DFT results

DFT (LDA) gives the (11-20) facet of L11 PdPt (9.8-Å-thick slab) an electron work function of 5.26 eV.
PET-OMAD-S (machine-learned potential) predicts that hexagonal CuZn3 (P6_3/mmc, hexagonal) has a mean atomic volume of 12.9 Å³ per atom.
SevenNet-0 (machine-learned potential) predicts that a neutral silicon vacancy in tetragonal Si2Sr (Sr-rich environment, 30 atoms per supercell) has a formation energy E_f of -0.28 eV.
vdW-DF-cx gives Zn substituting for Ni (next to 4 Co, 4 Mn and 4 Ni) in Mn2Co3Ni3 (P-4m2) (16.7% Zn) a mean density of states in a window of roughly ±0.4 eV centred on E_F of 1.285 states/eV per atom, a spin polarization around the Fermi energy of 28.58 %, a M_tot per cell of 15.05 μB and a largest on-site spin moment of 2.668 μB.
PBE+D3(BJ) gives N substituting for C (site 4 of 5) in 15R-SiC (R3m) (1 in 20) (remark: doubtful: it includes the strain energy of another functional's geometry) a substitutional energy of -0.24 eV.
DFT-PBE gives the (001) surface of rutile-type ZrO2 (P42/mnm) (4.8 Å film) a calculated smallest valence-to-conduction band gap at the same k-point of 2.562 eV. In experiments on bulk ZrO2 (monoclinic, P21/c), the smallest direct gap is 5.3 eV (electron energy loss spectroscopy).
PBE+D3(BJ) gives a two-dimensional crystal of orthorhombic LaTbTe6 (Amm2, orthorhombic) (2-layer slab) (remark: not the ground state) a net spin moment of 0.75 Bohr magnetons per atom.
DFT-PBE gives rock-salt InN (Fm-3m) a formation energy of 0.16 eV per atom. Experimentally, InN (P63mc) has a formation enthalpy of -4.8 kcal/mol (298 K).
r2SCAN+rVV10 predicts that tetragonal Al2IrRhRu2Ti2 (I4mm, tetragonal) (remark: doubtful: it includes the strain energy of another functional's geometry) has a ΔH_mix relative to TiRuRhAl (P4mm) and TiRuIrAl (P4mm) of -5.107 meV/atom.
PW91 gives trigonal CsF6RbZr (P3m1, trigonal) (remark: doubtful) an electron effective mass m* of 4.75 m_0.
DFT-PBEsol gives the (010) surface of LuZr (Cm) (6.6 Å film) an electron work function of 3.07 eV.
DFT-PBE predicts that an aluminum substitutional on silicon in orthorhombic GePd2Si (Pmc2_1, orthorhombic) (1 in every 8 substituted) (remark: doubtful: it includes the strain energy of another functional's geometry) has a substitutional energy of -0.79 eV.